First-principles data

wurtzite cadmium monosulfide in P63mc
functional: PBE
mean atomic volume: 26.2 A^3/atom
measured: volume 25.12 Å³/atom (diffraction)

Li3Ag5O4 (lithium silver oxide) in C2/m
functional: r2SCAN
bulk elastic modulus: 53 GPa

NiAs-type molybdenum mononitride in P63/mmc, uniaxial strain ∥ [0001]: +1.2%
functional: PBEsol
density of electronic states g(E) within roughly 0.2 eV on either side of the Fermi level: 0.468 states/eV per atom
mean Fermi velocity ⟨vF⟩: 6.985 10⁵ m/s
strain energy: 2.748 meV per atom
uniaxial stress σ (positive in tension): 7.636 GPa

InGa2As3 (indium gallium arsenide) in Imm2, pressurized to 1 GPa
functional: LDA
mean atomic volume: 23.8 A^3/atom

ScHgInC2 (scandium mercury indium carbide) in P-4m2
functional: PET-OMAD-S (machine-learned potential)
mean atomic volume: 17.4 A^3/atom

Ti3AlO6 (titanium aluminum oxide) in R3
functional: PBEsol
computed energy band gap: 0.00 eV

BaMnSb2 (barium manganese antimonide) in I4/mmm, uniaxial strain ∥ [001]: -0.75%
functional: HSE03
largest atomic spin magnetic moment: 4.219 Bohr magnetons
measured: BaMnSb2 (I4/mmm): ordered moment 3.95 μB (for Mn, at 4 K, by neutron diffraction, on a single crystal)

Sc4In3N7 in R-3m, R-3m order with 14% unlike pairs
functional: PBE
formation energy: -0.95 eV/atom

Co3S4 in Fd-3m
functional: RPBE
density of electronic states g(E) within roughly 0.4 eV on either side of the Fermi level: 0.731 states/eV per atom

pseudobrookite magnesium dititanate, shear strain of +4.5% between the [010] and [001] directions
functional: PBEsol
computed smallest valence-to-conduction band gap at the same k-point: 2.826 eV
measured: unstrained MgTi2O5 (pseudobrookite, Cmcm): band gap 3.4 eV

phosphorus(V) sulfide (P2S5) in Fdd2
functional: BLYP
remark: doubtful
mh* (harmonic average over directions): 1.379 m₀

CsBrF in I4/mmm, biaxially strained by -1.5% in the (001) plane
functional: PET-OMAD-S (machine-learned potential)
mean atomic volume: 29.1 A^3/atom